crystal; symmetry; case; theory; remark; result; measured
orthorhombic ordered In0.5Ga0.5P; Pmn21, No. 31; [001]–[100] shear strain: +3%; HSE06@PBE; -; computed band gap 1.70 eV; In0.5Ga0.5P (phase not stated): band gap 1.83 eV (p-type layer in tandem cell)
fluorite-type CoSi2; Fm-3m, No. 225; -2.25% (111) biaxial strain; PET-OMAD-S (machine-learned potential); -; volume 12.2 Å³ per atom; unstrained CoSi2 (Fm-3m): volume 12.87 Å³/atom (diffraction)
monoclinic Ag2In2Sn; Cm, No. 8; -; PBEsol; doubtful: the k-mesh, or the interpolation on it, may be too coarse; average DOS within approximately ±0.2 eV of the Fermi level 0.370 states/eV per atom; -
hexagonal Ta3AlC2; P63/mmc, No. 194; -; MACE-MPA-0 (machine-learned potential); -; volume 13.1 Å³ per atom; volume 13.18 Å³/atom (293 K, diffraction)
VSnSe4; -; freestanding sheet, uniaxial strain of +0.5% in the sheet plane, transverse to the shortest primitive vector; PBEsol; doubtful; "spin polarization near E_F 49.43 %; max. atomic spin moment m_s 0.830 Bohr magnetons"; -
PX-phase PbTiO3; -; +1.5% (001) biaxial strain; PET-MAD-S 1.6 (machine-learned potential); -; "strain energy 1.839 meV/atom; average of the two in-plane principal stresses (tension taken as positive) 1.293 GPa"; -
rhombohedral ordered AlAs0.5Sb0.5; R3m, No. 160; under biaxial strain of +2.4% in the (10-10) plane, other dimensions fixed; PBE0@PBE; -; computed smallest direct gap 1.393 eV; -
trigonal Ga2AlP3; P3m1, No. 156; +2.4% uniaxial deformation along [1-100]; HSE06@PBE; -; computed band gap 2.14 eV; -
tetragonal Sr2NbTiO6; I4/m, No. 87; -; r2SCAN; -; volume 12.5 Å³ per atom; -
orthorhombic ordered Zr0.5Ti0.5Si2; Amm2, No. 38; +1% uniaxial deformation along [010]; PBE; -; "distance from Ti to its farthest first-shell neighbor 2.808 Å; mean transverse normal strain -0.281 %"; -
epsilon-FeSi; P213; at 4 GPa; PBE; doubtful: the gap is so narrow that the bands may be crossed or inverted; computed band gap 0.14 eV; FeSi (B20, P213) at ambient pressure: band gap 0.06 eV (approximate value)
high-temperature clinoenstatite (MgSiO3); -; -; PBE; -; enthalpy of formation -2.74 eV atom⁻¹; MgSiO3 (enstatite, Pbca): formation enthalpy -1545.6 kJ/mol (298.15 K)
monoclinic KFeSe2; C2/c, No. 15; +2% (001) biaxial strain; r2SCAN; -; "max. atomic spin moment m_s 3.344 Bohr magnetons; strain energy 2.363 meV/atom; average of the two in-plane principal stresses (tension taken as positive) 0.628 GPa"; unstrained KFeSe2 (C2/c): ordered moment 3 μB (powder, for Fe, neutron diffraction)
monoclinic La2ScAlO6; P21/c, No. 14; -; PBEsol; -; "modulus of rigidity (Hill average) 92.97 GPa; aggregate Young's modulus Y (VRH) 237.1 GPa"; -
orthorhombic ordered NiSi0.25Ge0.75; Pmn21, No. 31; uniaxially strained by +3% along [001], zero transverse strain; PBEsol; -; "average DOS within approximately ±0.4 eV of the Fermi level 0.331 states/eV per atom; σ (uniaxial, tension positive) 5.537 GPa"; -
orthorhombic MgCdHF3; Cmcm, No. 63; +0.5% (001) biaxial strain; PBEsol; -; volume 12.5 Å³ per atom; -
bütschliite K2CaC2O6; -; +3% uniaxial deformation along [1-100]; GLLB-SC; -; computed smallest direct gap 7.976 eV; -
trigonal Mg2Zn2S3Se; P3m1, No. 156; +0.8% (0001) biaxial strain; PBEsol; -; "strain energy 0.899 meV/atom; average of the two in-plane principal stresses (tension taken as positive) 0.906 GPa"; -
tetragonal Ta4N5; I4/m, No. 87; -; LDA; doubtful: it includes the strain energy of another functional's geometry; enthalpy of formation -1.73 eV atom⁻¹; -
RuAl2; Fddd; +2% uniaxial strain along [100]; PET-MAD-S 1.6 (machine-learned potential); -; "strain energy 5.016 meV/atom; σ (uniaxial, tension positive) 5.772 GPa"; -
Au2In3; C2/m; -; PBEsol+D3(BJ); -; computed band gap 0.00 eV; -
GeSe; -; freestanding sheet, strained +1.5% along both in-plane axes; PBE; -; "directionally averaged hole effective mass (harmonic mean) 0.273 mₑ; strain energy 2.350 meV/atom; mean in-plane 2D stress (positive = tensile) 0.719 N/m"; -
ZnAuGe2; Pmn21; -; PBE; -; enthalpy of formation 0.11 eV atom⁻¹; -
Zn2SSe; P3m1; -2.25% uniaxial strain along [0001], other dimensions held; PBEsol; without LO-TO splitting; maximum zone-center phonon frequency (no LO-TO splitting) 317 1/cm; -
zinc-blende BP; F-43m, No. 216; -; PBE; -; computed band gap 1.24 eV; band gap 2.1 eV (zincblende, 300 K)
orthorhombic TiSi; Cmmm, No. 65; -; RPBE; -; lowest zone-center optical phonon frequency (negative if imaginary) 125.3 1/cm; -
CuAlCr4S8; F-43m; +1.5% biaxial strain in the (001) plane; r2SCAN; -; computed band gap 0.81 eV; -
trigonal TaSiC2; P3m1, No. 156; -; PBE; -; volume 12.6 Å³ per atom; -
tetragonal Ti2MnFe; P4/mmm, No. 123; -; PBE; -; volume 13.1 Å³ per atom; -
orthorhombic BaSrCu2O4; Amm2, No. 38; -0.8% uniaxial deformation along [100]; PBE; -; volume 16.0 Å³ per atom; -
tetragonal NiAl2; I4/mmm, No. 139; -; PBEsol; -; lowest zone-center optical phonon frequency (negative if imaginary) 203.2 1/cm; -
B1 PbS; -; -; RPBE; -; bulk modulus B 47 GPa; bulk modulus 52.88 GPa (galena, 298 K)